Calculated properties

When Ta$_3$Ba$_4$LiO$_{12}$ (No. 186) is calculated with PBE, the lattice constant a is 5.839 Å and the lattice constant c is 19.293 Å. Measurements on it find a = 5.802, c = 19.085 Å (8H perovskite).
We ran PBE+D3 on InSmBa$_2$Te$_5$ (No. 36) and found that its volume is 35.6 Å³ per atom. Measurements on it find a volume of 35.76 Å³/atom (153 K, diffraction).
We ran r2SCAN on hexagonal Laves phase Al$_2$Hf and found that its volume is 17.1 Å³ per atom.
We ran r²SCAN+D4 on cubic magnesium silicide and found that its lattice constant a is 6.318 Å. As measured, Mg2Si (Fm-3m) has a = 6.338 Å (antifluorite, 298 K).